Computed values

When hexagonal Cu6NiPt3Sc6 (P-6) (under 3 GPa pressure) is calculated with r2SCAN, the near-Fermi-level density of states (DOS, window half-width ≈ 0.4 eV) is 0.643 states/eV per atom.
When wurtzite TeZn (initially wurtzite) is calculated with r2SCAN, the ΔE relative to P63mc (form 1) is 2.93 meV atom⁻¹.
We ran EAM (force field) on orthorhombic Al5Pd3 (Pmmm) (remark: doubtful: it relaxed to a cell whose proportions differ from the given one's by over 8%) and found that its lowest optical phonon frequency at Γ (imaginary shown as negative) is 88.99 cm⁻¹.
We ran LDA on trigonal BaF6NaV (P312) (+1% (0001) biaxial strain) and found that its highest spin magnetic moment among all atomic sites is 1.711 μ_B, its energy relative to the unstrained structure is 0.559 meV atom⁻¹ and its mean in-plane stress (negative in compression) is 0.612 GPa.
We ran r2SCAN on HfMoNb (I4mm) and found that its calculated band-gap energy is 0.00 eV.
We ran OFR2 on tetragonal AuFe2Pd3 (P4/mmm) (without spin polarization) (remark: doubtful: it includes the strain energy of another functional's geometry) and found that its E − E_FM (reference started ferromagnetic) is 1077 meV per Fe atom.
When Ac2S2Te (P-3m1) is calculated with r2SCAN (remark: without LO-TO splitting), the highest-frequency Γ mode without LO–TO splitting is 241 cm⁻¹.
We ran HSE06+D3 on BiSe2 (C2/m) and found that its ρ is 7.279 g/cc, its mean nearest-neighbor separation is 2.585 Å, its unit cell dimension a is 16.67 Å, its b is 4.159 Å, its unit-cell edge length c is 12.19 Å and its interaxial angle β in the conventional cell is 127.6 degrees.
When monoclinic As2In2ORb2 (C2/m) is calculated with MACE-MPA-0 (machine-learned potential), the formation energy per atom is -0.76 eV/atom.
We ran vdW-DF-cx on tetragonal AlNaSi (P4/nmm) (+2% (001) biaxial strain) and found that its near-Fermi-level density of states (DOS, window half-width ≈ 0.2 eV) is 0.146 states/eV per atom, its energy relative to the unstrained structure is 5.174 meV atom⁻¹ and its mean in-plane stress (negative in compression) is 1.942 GPa.
When tetragonal Al4LuNb2 (I4/mmm) (under biaxial strain of +3% in the (001) plane, other dimensions fixed) is calculated with r2SCAN+SOC, the near-Fermi-level density of states (DOS, window half-width ≈ 0.2 eV) is 0.469 states/eV per atom, the energy relative to the unstrained structure is 29.29 meV atom⁻¹ and the mean in-plane stress (negative in compression) is 8.015 GPa.
When tetragonal GaNi2Ru (P4/mmm) (lattice fixed to that of FeNi2Ga) is calculated with HSE06 (remark: doubtful), the total magnetic moment per atom is 0.67 μB/atom.
We ran PBEsol on tetragonal Cd5FeY (P4/mmm) (+0.8% (110) biaxial strain) (remark: not the ground state) and found that its near-Fermi-level density of states (DOS, window half-width ≈ 0.4 eV) is 0.853 states/eV per atom, its highest spin magnetic moment among all atomic sites is 2.565 μ_B, its energy relative to the unstrained structure is 0.969 meV atom⁻¹ and its mean in-plane stress (negative in compression) is 0.792 GPa.
We ran PBEsol on trigonal AuNiPd2Sn4 (P-3m1) and found that its second-order elastic constant C33 is 141.4 GPa, its second-order elastic constant C44 is 61.75 GPa, its Poisson's ratio (Voigt–Reuss–Hill average) is 0.383, its polycrystalline longitudinal elastic wave velocity v_l is 3.935 km/s, its speed of sound (shear waves, polycrystal) is 1.714 km/s and its Debye temperature (elastic) is 213.9 K.
We ran PBEsol on AuPd2In2 (I4mm) and found that its cell volume per atom is 18.0 Å^3/atom.
When L21-AlNi2Ti (+0.8% (001) biaxial strain) is calculated with LAK, the near-Fermi-level density of states (DOS, window half-width ≈ 0.2 eV) is 0.832 states/eV per atom, the Fermi velocity averaged over the Fermi surface is 3.027 10⁵ m/s, the energy relative to the unstrained structure is 1.016 meV atom⁻¹ and the mean in-plane stress (negative in compression) is 1.411 GPa.
When orthorhombic SSeTi (I212121) (+2% [010] uniaxial strain, lateral dimensions fixed) is calculated with HSE06, the calculated band-gap energy is 1.71 eV.
We ran WC on cubic LuNiSb (F-43m) (lattice fixed to that of ScNiSb) and found that its total magnetic moment per atom is 0.00 μB/atom.
We ran LDA on monoclinic Cl8Hg2K2Pd (C2/m) (-1.5% (100) biaxial strain) (remark: doubtful: it relaxed to a cell whose proportions differ from the given one's by over 8%) and found that its cell volume per atom is 22.0 Å^3/atom.
When orthorhombic CoCu2GaSe4 (Fmm2) (parallel spin configuration) is calculated with PBEsol, the total magnetic moment per atom is 0.30 μB/atom.
We ran AM05 on hexagonal InNbPt (P-62m) (lattice fixed to that of ZrPtIn) and found that its near-Fermi-level density of states (DOS, window half-width ≈ 0.2 eV) is 1.300 states/eV per atom.
We ran r2SCAN on orthorhombic Ag3AlCuTi (Amm2) and found that its cell volume per atom is 15.6 Å^3/atom.
We ran LDA on hexagonal HfP4Ta6 (P-6m2) and found that its calculated band-gap energy is 0.00 eV.
When trigonal CV2 (P-3m1) is calculated with r2SCAN, the cell volume per atom is 10.8 Å^3/atom. In experiments on CV2 (Pbcn), the volume is 10.99 Å³/atom (diffraction).
We ran r2SCAN on cubic CH4 (I-43m) (under 1 GPa pressure) and found that its electron band mass is 0.62 mₑ.
We ran r2SCAN on triclinic Fe2LaO12Sr3Ta2 (P1) (ferromagnetically ordered) and found that its cell volume per atom is 12.7 Å^3/atom.
When YZrTiNi9 (R3m) (+2% biaxial strain in the (0001) plane) is calculated with r2SCAN, the cell volume per atom is 13.3 Å^3/atom.
When orthorhombic As2B5PSb2 (Imm2) is calculated with HSE03, the calculated band-gap energy is 0.84 eV.
When stannite-type CuMn2InSe4 (I-42m) is calculated with LC-ωPBE, the calculated E_g (direct) is 6.456 eV and the highest spin magnetic moment among all atomic sites is 4.534 μ_B.
We ran HSE06 on Lu2InSi2 (Immm) (remark: doubtful: it includes the strain energy of another functional's geometry) and found that its formation energy per atom is -0.63 eV/atom.
We ran SevenNet-l3i5 (machine-learned potential) on tetragonal Al5NbPtRu5 (I-4m2) and found that its second-order elastic constant C44 is 70.23 GPa, its Poisson's ratio (Voigt–Reuss–Hill average) is 0.362, its polycrystalline longitudinal elastic wave velocity v_l is 5.723 km/s, its speed of sound (shear waves, polycrystal) is 2.659 km/s and its Debye temperature (elastic) is 368.4 K.
When hexagonal FePdS2 (P-6m2) is calculated with LDA, the calculated band-gap energy is 0.00 eV.